| Crystal | Space group | Method | Result | observed |
|---|---|---|---|---|
| GaCrS3 | Pnma | PBE | density 3.40 g/cm³; energy above the lowest-energy combination of other phases -10 meV per atom; cohesive energy of the solid 3.90 eV/atom | - |
| KNaAu2S4 | C2/m | HSE06 | V/N 25.6 Å^3/atom | - |
| Zr2Re3Co | R-3m | r²SCAN | magnetic moment 0.34 μ_B/atom | - |
| Cr5Si3B | P63/mcm | PBE | density 5.89 g/cm³; energy above the lowest-energy combination of other phases 62 meV per atom; cohesive energy of the solid 4.83 eV/atom; electronic DOS g(EF) 0.90 per eV per atom | - |
| Ca2MgP2 | Cmc21 | r²SCAN | density 2.34 g/cm³; energy above the lowest-energy combination of other phases -9 meV per atom; cohesive energy of the solid 3.78 eV/atom | - |
| ZnAl2Te4 | Fd-3m | HSE06+D3 | magnetic moment 0.00 μ_B/atom | - |
| Cs3Ag3C16Cl6 | Pm | a learned potential, harmonic, on a structure that the potential relaxed and DFT didn't | lowest Γ-point optical phonon frequency from a machine-learned potential (negative if imaginary) -14 cm^-1; highest Γ-point phonon frequency without LO-TO splitting (machine-learning potential) 1575 cm^-1; phonon ω_min over cell-doubling q (ML potential, < 0 if imaginary) -52 cm^-1; imaginary soft-mode frequency from an ML potential (most negative value, 0 if none) -52 cm^-1; maximum phonon frequency (machine-learning potential) 1625 cm^-1 | - |
| TiFeP | P-62m | r²SCAN | G 120 GPa; Young's modulus E 295 GPa | - |
| Fe3CrO6 | C2 | r²SCAN+U | magnetic moment 0.20 μ_B/atom | - |
| TiVO4 | Pmn21 | r²SCAN | ΔHf -2.96 eV/atom | - |
| Cu2O3 | Fdd2 | r²SCAN | density 5.93 g/cm³; cohesive energy of the solid 3.81 eV/atom | - |
| monoclinic Cu2SnS3 | - | r²SCAN | ΔHf -0.43 eV/atom | formation enthalpy = -264 kJ/mol, or -0.456 eV per atom (from its formation enthalpy from sulphides) |
| YRu2Ge2 | I4/mmm | PBE | ΔHf -0.64 eV/atom | - |
| Zn2P2S6 | C2 | r²SCAN+rVV10 | E_exfol 15.8 meV/Å^2 | - |
| CuInCr4S8 | F-43m | r²SCAN | largest site-resolved magnetic moment 2.70 μB; magnetisation μ0M 0.00 T; energy by which FM order is favored over the best competing order -3 meV per magnetic atom | ordered moment = 2.54 μB (A-site ordered spinel (breathing pyrochlore), for Cr, 2 K, powder neutron diffraction) |
| Mg5Ir2Pt | I41/amd | r²SCAN | density 9.17 g/cm³; energy above the lowest-energy combination of other phases 28 meV per atom; cohesive energy of the solid 4.04 eV/atom; electronic DOS g(EF) 0.25 per eV per atom | - |